Simulation summary

MACE-MPA-0 (machine-learned potential) gives monoclinic ordered HfMo$_{0.5}$W$_{0.5}$O$_{5}$ (Pm) ((001) plane strained biaxially by -0.5%) an atomic volume of 13 Å³ per atom.
r2SCAN gives orthorhombic AsGa$_{5}$N$_{2}$P$_{2}$ (Imm2) an atomic volume of 17 Å³ per atom.
PBEsol gives hexagonal AlBBaF$_{2}$O$_{3}$ (P6$_{3}$/m) (at 8 GPa) an atomic volume of 11 Å³ per atom. Measurements on AlBBaF2O3 (P63/m) at ambient pressure find a volume of 12.12 Å³/atom (diffraction).
PBEsol predicts that hexagonal lanthanum platinum arsenide (La$_{2}$PtAs$_{2}$) (P6$_{3}$/mmc) has an atomic volume of 25 Å³ per atom.
PBEsol predicts that orthorhombic Pt-Zn-Al-Ga compound Pt$_{6}$Zn$_{3}$Al$_{2}$Ga (Cmmm) has an atomic volume of 14 Å³ per atom.
MACE-MPA-0 (machine-learned potential) predicts that rhombohedral B$_{2}$Ba$_{2}$CoO$_{6}$ (R-3m) has an atomic volume of 13 Å³ per atom.
EAM (force field) predicts that Mo4Au (Fmmm) has an atomic volume of 16 Å³ per atom.
r2SCAN gives rhombohedral Pd-Au-Ag-In compound Pd$_{3}$Au$_{2}$AgIn$_{2}$ (R3m) an atomic volume of 17 Å³ per atom.
PBEsol gives SrCa5Ir2O12 (P1) an atomic volume of 14 Å³ per atom.
HSE06 predicts that monoclinic Ag-Ir-Pt-Al compound AgIrPt$_{4}$Al$_{8}$ (P2/m) has an atomic volume of 15 Å³ per atom.
PBEsol predicts that tetragonal ordered WFe$_{3}$Si$_{0.5}$Ge$_{1.5}$ (I4mm) ((001) plane strained biaxially by -2.4%) has an atomic volume of 11 Å³ per atom.
PBEsol gives trigonal bismuth sulfide (P31c) an atomic volume of 25 Å³ per atom. Experiment gives Bi2S3 (Pnma) a volume of 25.11 Å³/atom (diffraction).
PBEsol predicts that orthorhombic F$_{5}$MgSb (Immm) has an atomic volume of 15 Å³ per atom.
PET-MAD-S 1.6 (machine-learned potential) predicts that orthorhombic Zr-Nb-Pt compound ZrNb$_{2}$Pt (Ama2) (at 3 GPa) has an atomic volume of 18 Å³ per atom.
HSE06+D3 gives orthorhombic chlorogermane (Cmc2$_{1}$) (at 1 GPa) an atomic volume of 15 Å³ per atom.
HISS predicts that rhombohedral Cu-Sn-Bi compound CuSnBi (R-3m) (at 6 GPa) has an atomic volume of 23 Å³ per atom.
r2SCAN gives FeSi2 (Fm-3m) an atomic volume of 13 Å³ per atom. In experiments on FeSi2 (P4/mmm), the volume is 12.47 Å³/atom (diffraction).
r²SCAN+rVV10 predicts that OsTe2Br12 (C2/m) has an atomic volume of 33 Å³ per atom.
r2SCAN predicts that orthorhombic AsCuN$_{2}$ (Fdd2) (I-4 ordering) has an atomic volume of 11 Å³ per atom.
HSE06 gives orthorhombic magnesium tin sulfide (Mg$_{4}$Sn$_{3}$S$_{7}$) (Imm2) (at 0.5 GPa) an atomic volume of 21 Å³ per atom.
rev-vdW-DF2 predicts that triclinic ordered SnSe$_{0.25}$S$_{0.75}$ (P-1) has an atomic volume of 25 Å³ per atom.
PET-OMat-S (machine-learned potential) predicts that triclinic titanium oxide (Ti$_{9}$O$_{17}$) (P-1) ((010) plane strained biaxially by +1%) has an atomic volume of 11 Å³ per atom. In the lab, unstrained Ti9O17 (P-1) shows a volume of 10.53 Å³/atom (diffraction).
PBEsol predicts that Au9InSn2 (P-6m2) (-3% biaxial strain in the (0001) plane) has an atomic volume of 20 Å³ per atom.
r2SCAN predicts that orthorhombic GeO$_{3}$Sn (Cmcm) has an atomic volume of 13 Å³ per atom.